Computed values

We ran hybrid DFT (HSE06) on Al₄SrBa (#216) and found that its calculated electronic band gap is 0.0 eV. We ran vdW-DF2 on SnZnAu₂Sr (#119) (remark: doubtful: it relaxed to a cell whose proportions differ from the given one's by over 8%) and found that its calculated electronic band gap is 0.0 eV. We ran DSH on B₂PAs (#115) (-3.6% uniaxial deformation along [100]) and found that its calculated electronic band gap is 1.3 eV. When BeKSb (#194) is calculated with revPBE0, the calculated electronic band gap is 2.1 eV. We ran DFT (r2SCAN) on SiSSe (C2/m) (-4.5% biaxial strain in the (001) plane, other dimensions held) and found that its calculated electronic band gap is 2.6 eV. When Ca6GeO8 (Fm-3m) (on the lattice of Sr6GeO8) is calculated with DFT (PBEsol), the calculated electronic band gap is 2.1 eV. We ran hybrid DFT (HSE06) on In₅P₂As₂Sb (#8) (+1.6% uniaxial deformation along [100]) and found that its calculated electronic band gap is 0.3 eV. When Ni₂CuPt (#123) is calculated with PBEsol+DMFT, the calculated electronic band gap is 0.0 eV. We ran TASK on Zn₄CsP₃ (#166) and found that its calculated electronic band gap is 0.9 eV. When ZnIn₂Ba₃ (#123) is calculated with hybrid DFT (HSE06), the calculated electronic band gap is 0.0 eV. When Ti₂SSeTe₂ (#160) is calculated with HISS, the calculated electronic band gap is 1.0 eV. We ran hybrid DFT (HSE06) on AlGa₄BAs₆ (#156) (keeping the Ga₄AlBP₆ lattice) and found that its calculated electronic band gap is 1.0 eV. We ran DFT (LDA) on Sn₈AgIn (#21) and found that its calculated electronic band gap is 0.0 eV. We ran HSE12+SOC on Na₃TeF (#221) ((001)-plane biaxial strain: -2.4%) and found that its calculated electronic band gap is 3.5 eV. When scheelite-type calcium molybdate (+3% biaxial strain in (110), no Poisson relaxation) is calculated with v2-sregTM, the calculated electronic band gap is 3.5 eV. In the lab, unstrained CaMoO4 (I41/a) shows a band gap of 4.76 eV (single crystal, optical absorption edge). When MgBi2O6 (P42/mnm) (+1% biaxial strain in the (001) plane, other dimensions held) is calculated with hybrid DFT (HSE06), the calculated electronic band gap is 1.1 eV. As measured, unstrained MgBi2O6 (trirutile, P42/mnm) has a band gap of 1.66 eV (powder, UV-Vis diffuse reflectance).